Simulation summary

Re$_{2}$Os$_{2}$Pt [R$\bar{3}$m] / r2SCAN / theoretical density: 21.71 g cm⁻³ / E$_{coh}$ per atom: 7.47 eV atom⁻¹ / total density of states (TDOS) at E$_{F}$: 0.803 per eV per atom
zirconium pyroarsenate [C2/c], neutral V$_{\mathrm{O}}$, O-rich growth conditions / r2SCAN / E$_{form}$: 2.3 eV
sodium magnesium trifluoride [Cmcm] / r2SCAN / B$_{0}$: 72 GPa [experiment: bulk modulus = 54 GPa (powder, high-pressure XRD equation of state extrapolated to zero pressure)]
Cu2WSe4 [I-42m] / HSE06+D3 / theoretical minimum vertical gap between the valence and conduction bands: 2.10 eV / theoretical density: 6.68 g cm⁻³ / formation energy with respect to competing phases: 91 meV per atom
vacancy-ordered double perovskite cesium hexabromostannate(IV) / r2SCAN / theoretical minimum vertical gap between the valence and conduction bands: 1.83 eV
CuTcO4 [Fd-3m] / r2SCAN / atomic volume: 13 Å³ per atom
BaPd$_{2}$Ga$_{2}$ [I4/mmm] / r2SCAN / theoretical density: 7.35 g cm⁻³ / formation energy with respect to competing phases: 35 meV per atom / E$_{coh}$ per atom: 3.89 eV atom⁻¹ / total density of states (TDOS) at E$_{F}$: 0.52 per eV per atom
ZrGaSb [P4/nmm] / r2SCAN / enthalpy of formation: -0.5 eV atom⁻¹
Cs2SiS3 [C2/m] / HSE06 / theoretical electronic band gap: 4.1 eV
CuCdI$_{3}$ [R$\bar{3}$m] / optB86b-vdW / enthalpy of formation: -0.4 eV atom⁻¹
BaSiAs$_{2}$ [C2/m] / r2SCAN / total magnetic moment per atom: 0.0 μB/atom
Ga$_{2}$Al$_{3}$Ge$_{3}$Te$_{4}$ [Pmn2$_{1}$] / r2SCAN+rVV10 / depth of the highest occupied state below the vacuum level in an isolated layer: 4.84 eV / ΔE$_{vac}$ across an isolated layer: 0.16 eV / theoretical E$_{g}$(monolayer) − E$_{g}$(bulk): 0.00 eV / total magnetic moment per area of an isolated single layer: 0 μB per nm²